Calculated properties

- CuAu(SeO₃)₂ (P2₁/c): r2SCAN magnetic moment per atom 0.00 Bohr magnetons per atom
- SmTiSi (P4/nmm): PBE bulk elastic modulus 82 GPa
- Cs₂PtP₂ (Cmcm): HSE06 with spin-orbit coupling minimum direct gap minus fundamental gap from HSE06 with spin-orbit coupling 0.19 eV, HSE06 band gap reduction due to spin-orbit coupling 0.00 eV
- Li₂CrO₂ (Immm): r2SCAN largest atom-resolved magnetic moment 2.82 μB, magnetization 0.00 T, energy of the lowest non-ferromagnetic order relative to the ferromagnetic state -211 meV per magnetic atom
- CaCr2O6 (C2/c): r²SCAN+rVV10 largest atom-resolved magnetic moment 0.86 μB, magnetization 0.23 T, energy of the lowest non-ferromagnetic order relative to the ferromagnetic state 3 meV per magnetic atom
- NbBe₅ (P6/mmm), nonmagnetic calculation: r2SCAN mass density 4.01 g/cm^3, energy of cohesion 4.45 eV/atom, electronic DOS g(E_F) 0.33 per eV per atom
- LiFeO₂ (Pbcn): r²SCAN+U calculated band gap E_g 2.23 eV
- AuP₂ (C2/c): r2SCAN magnetic moment per atom 0.00 Bohr magnetons per atom
- GdIr (Cmcm): r2SCAN largest atom-resolved magnetic moment 7.06 μB, magnetization 0.00 T, absolute value of the spin polarization at E_F 0.0 %, energy of the lowest non-ferromagnetic order relative to the ferromagnetic state -2.7 meV per magnetic atom
- CsYFe₂O₈ (P3̄m1): r²SCAN+U largest atom-resolved magnetic moment 1.35 μB, magnetization 0.00 T, energy of the lowest non-ferromagnetic order relative to the ferromagnetic state -6 meV per magnetic atom
- calcite-type MgCO₃: r²SCAN0 mean atomic volume 9.1 Å³/atom; vs measured: volume 9.31 Å³/atom (297 K, diffraction)
- Mg3Be2Te5 (Cmc21), gap: HSE06, wavelength: 589, thickness: 500: PBE with spin-orbit coupling, by independent particles and with the shift to HSE06's gap, at 589 nm real part of the refractive index at 589 nm including spin-orbit effects (provided the direct gap exceeds the photon energy) 2.64, birefringence at 589 nm (if below the direct band gap, with SOC) 0.021
- NaGe (C2/c): r²SCAN+rVV10 formation energy from the elements -0.21 eV/atom
- Na2BiAuO4 (P-1): r2SCAN formation energy from the elements -1.16 eV/atom
- FeCl2 (C2/m): r²SCAN+U mass density 3.06 g/cm^3, formation energy with respect to competing phases -244 meV/atom; vs measured: FeCl2 (hexagonal, R-3m): density 3.16 g/cm³ (298 K)
- InSnGeTe (P-3m1): r²SCAN+rVV10 formation energy from the elements -0.21 eV/atom
- Ta9B4C7 (R-3m): r2SCAN mean atomic volume 10.5 Å³/atom
- LiCrTcO₄ (Cmc2₁), transition: Néel: r²SCAN+U fit to orders Curie-Weiss temperature from energy mapping -416 K
- (NH4)2S4 (I-42d): DD-RSH-CAM calculated band gap E_g 4.76 eV
- Na₂Tl₂SI₂ (I4/mmm): r²SCAN+rVV10 magnetic moment per atom 0.00 Bohr magnetons per atom
- YCo4Cu (Cmmm): r2SCAN largest atom-resolved magnetic moment 1.83 μB, magnetization 0.84 T, absolute value of the spin polarization at E_F 55 %, energy of the lowest non-ferromagnetic order relative to the ferromagnetic state 4.2 meV per magnetic atom
- Mn₇O₈ (Fm3̄m): HSE06 E_g (HSE06) 2.14 eV
- defect chalcopyrite MnGa₂Se₄, transition: Néel: r²SCAN+rVV10 fit to orders Curie-Weiss temperature from energy mapping -45 K; vs measured: Curie-Weiss temperature -23 K (give or take 2, by magnetic susceptibility, on a powder)
- Na₄SiS₄ (P4̄3m): PBE mean atomic volume 22.1 Å³/atom